Simulation summary

D024 HfPd3; DFT (r2SCAN); E_form: -0.89 eV per atom; vs observed: formation enthalpy -354 kJ/mol, or -0.9172 eV/atom (powder, direct synthesis calorimetry)
RbPrTe4 (P4/nbm); hybrid DFT (HSE06) (remark: 4f levels left out); computed minimum direct band gap: 1.59 eV
HoRh2Ge2 (I4/mmm); DFT (r2SCAN); G: 71 GPa; Young's modulus of elasticity: 183 GPa
Ag2GaAlS4 (I-4), temperature: 300; hybrid DFT (HSE06); highest principal lattice thermal conductivity at 300 K from the Peierls–Boltzmann equation with the HSE06 hybrid functional: 1.37 W/m-K; Tr(κL)/3 of the isotope-pure crystal at 300 K from the phonon Boltzmann equation with HSE06: 1.30 W/m-K; four-phonon scattering fraction for heat-carrying phonons at 300 K (BTE, HSE06): 27.4 %; phonon MFP at 50% of cumulative κL at 300 K from the HSE06 Boltzmann transport equation: 40.9 nm; a-axis lattice thermal conductivity at 300 K (BTE, HSE06): 1.37 W/m-K; bb component of the lattice thermal conductivity tensor at 300 K (BTE with HSE06 force constants): 1.37 W/m-K
thortveitite-type Cd2As2O7 (C2/m); DFT (r2SCAN); density ρ: 5.34 g/cc; signed distance to the hull of all other phases (positive above): 7 meV/atom; cohesive energy per atom: 3.94 eV per atom
tau-boride Ti3Co20B6; DFT (r2SCAN); E_form: -0.27 eV per atom
pyrochlore Lu2V2O7 (Fd-3m); HSE06, on the structure from r²SCAN+U, of the electrons alone, at long wavelengths; linear birefringence: 0.000; optical refractive index: 2.355
Ti10Ga3As3 (P-62m); DFT (r2SCAN); bulk modulus B0: 137 GPa
Ti3SnO8 (Immm); a calculation of effective masses (r²SCAN on HSE06's structure, without spin-orbit coupling); conduction-band density of states effective mass: 1.42 m_e; hole DOS mass: 2.01 m_e; avg. mh*: 1.95 m_e; minimum interband spacing to the next-higher band over near-edge electron states: 0.14 eV; minimum directional electron effective mass: 0.73 m_e; maximum directional electron effective mass: 5.73 m_e
anti-CdI2-type dititanium oxide; phonons alone in r²SCAN, at 300 K; electron mean free path λ at 300 K (r2SCAN): 8.4 nm
chalcopyrite MgSnP2; DFT (r2SCAN); density ρ: 3.40 g/cc; signed distance to the hull of all other phases (positive above): -10 meV/atom; cohesive energy per atom: 3.35 eV per atom
Sr2MgH6 (P-3); r²SCAN+rVV10; atomic volume: 12.1 Å³ per atom
SrSmCoO4 (I4mm); r²SCANh; density ρ: 7.11 g/cc; signed distance to the hull of all other phases (positive above): -3 meV/atom
TmZnSn2 (P4/nmm); DFT (r2SCAN); G: 35 GPa; Young's modulus of elasticity: 89 GPa
Ca3Al2O6 (tricalcium aluminate) (I4/mmm); r²SCAN+rVV10; density ρ: 3.58 g/cc; signed distance to the hull of all other phases (positive above): 39 meV/atom; cohesive energy per atom: 6.15 eV per atom; vs observed: Ca3Al2O6 (cubic, Pa-3): density 3.06 g/cm³
HfTiSe4 (P2/m); r²SCAN+rVV10; E_form: -1.41 eV per atom
Tl2CeCu2S4 (C2/m); hybrid DFT (HSE06); magnetization M: 0.00 μB/atom
NaInTe2 (I4/mcm); hybrid DFT (HSE06); computed VBM–CBM gap: 1.39 eV
Na2Ni3O6 (10-1) surface (C2/m); r²SCAN+U; surface energy per unit area: 0.72 J m⁻²
ZnAlAsSe (R3m); hybrid DFT (HSE06); magnetization M: 0.00 μB/atom
La3RuIn (P63/mmc); DFT (r2SCAN); E_form: -0.50 eV per atom
InZrS2 (P-3m1); DFT (r2SCAN); density ρ: 4.80 g/cc; signed distance to the hull of all other phases (positive above): 37 meV/atom; cohesive energy per atom: 4.81 eV per atom; Fermi-level density of states: 0.42 per eV per atom
CaGe2O5 (Pbam); a fit to the RPA's screening (on r²SCAN's bands); inverse screening length μ: 1.46 Å⁻¹
Na3HfNbSi3O12 (100) surface (Cc); DFT (r2SCAN); surface energy per unit area: 1.03 J m⁻²